First-principles data

According to PET-MAD-S 1.6 (machine-learned potential), Na<sub>4</sub>SSe (space group P4/mmm) (+2% biaxial strain parallel to (001)) (remark: without LO-TO splitting) has a top optical phonon of 237 cm-1.
According to DFT (PBEsol), Heusler MnCo<sub>2</sub>Ga has a net moment of 1.02 μB/atom. In the lab, MnCo2Ga (Fm-3m) shows a saturation moment per atom of 1.012 μB (L21 full Heusler (Cu2MnAl type), magnetometry).
According to DFT (r2SCAN), GeHfO<sub>4</sub> (space group P6<sub>3</sub>mc) has a density of 3.464 g/cm³, a mean distance to the nearest neighbour of 1.765 Å, a lattice constant a of 5.981 Å, a lattice constant c of 9.750 Å and a mean distance from the Hf site to its 4 nearest neighbours of 1.928 Å.
At the DFT (PBE) level, KCoNiIn<sub>9</sub> (space group P-6m2) (-1.2% biaxial strain parallel to (10-10)) (remark: doubtful: the k-mesh, or the interpolation on it, may be too coarse) shows a density of states within about 0.4 eV of the Fermi level of 0.320 states/eV per atom.
At the MACE-MPA-0 (machine-learned potential) level, HfTi<sub>2</sub>IrSi<sub>4</sub> (space group Pm) shows an energy of formation of -0.61 eV/atom.
At the vdW-DF-cx level, CoPtNi (space group Imm2) (uniaxially strained by -0.75% along [100]) shows a net moment of 0.94 μB/atom.
According to HSE06@PBE, WMoTe<sub>4</sub> (space group P-3m1) (under biaxial strain of +1.5% in the (0001) plane, other dimensions fixed) has a calculated smallest direct gap of 1.327 eV.
According to PET-OMat-S (machine-learned potential), PbSi4C5 (space group R3m) has a lowest optical phonon at the zone centre (negative if imaginary) of 72.16 cm⁻¹.
At the DFT (PBE) level, Ti<sub>2</sub>NiB<sub>2</sub> (space group Cmcm) shows a lattice constant a of 3.260 Å, a lattice constant b of 9.777 Å and a lattice constant c of 13.24 Å.
At the DFT (r2SCAN) level, Mo<sub>5</sub>B<sub>2</sub>Si (T2) shows a density of 8.714 g/cm³, a mean distance to the nearest neighbour of 2.296 Å, a lattice constant a of 6.029 Å, a lattice constant c of 11.10 Å and a mean distance from the Mo site to its first shell of neighbours of 2.507 Å. In the lab, it shows a density of 8.81 g/cm³ (T2) and a = 6.01, c = 11.049 Å (diffraction).
At the SCAN level, B2 CoHf (space group Pm-3m) shows a net moment of 0.51 μB/atom.
At the WC level, HfPtS<sub>2</sub>Se<sub>2</sub> (space group P-3m1) (remark: doubtful: the gap is so narrow that the bands may be crossed or inverted) shows a calculated band gap of 0.03 eV.
At the DFT (LDA) level, a free-standing 2D crystal of gallium selenide (-1.2% in-plane biaxial strain) shows a calculated smallest direct gap of 2.396 eV.
According to rigid-ion Morse (force field), LN-type zinc metatitanate has a volume of 10.1 Å³/atom.
At the DFT (PBE) level, YHf<sub>2</sub>Ta (space group Pmm2) shows a lattice constant a of 3.166 Å, a lattice constant b of 5.055 Å, a lattice constant c of 5.768 Å, a density of 11.28 g/cm³, a mean distance to the nearest neighbour of 3.066 Å and a shortest distance from Y to its first shell of neighbours of 3.165 Å.
According to PET-OMat-S (machine-learned potential), silver bromide (space group Fm-3m) has a volume of 24.9 Å³/atom. As measured, it has a volume of 24.04 Å³/atom (diffraction).